According to HSE06 hybrid DFT, rock salt AgBr [Fm-3m, no. 225] has a calculated minimum direct band gap of 3.70 eV and a crystallographic density Dx of 6.29 g/cm^3. As measured, AgBr (Fm-3m) has a density of 6.47 g/cm³ (face centered cubic). As measured, AgBr (phase not stated) has a smallest direct gap of 4.44 eV (4.2 K, exciton peak plus binding energy, optical absorption).

According to r2SCAN+rVV10, Tl2Sn2S3 [C2/c, no. 15] has a K0 of 24 GPa.

According to HSE06 hybrid DFT, HgTe [Pnma, no. 62] has a calculated minimum direct band gap of 1.40 eV. Measurements on HgTe (F-43m) find a band gap of 0 eV (a semimetal, at an unstated temperature).

According to HSE06 hybrid DFT, NF3 [I23, no. 197] has a calculated minimum direct band gap of 9.10 eV.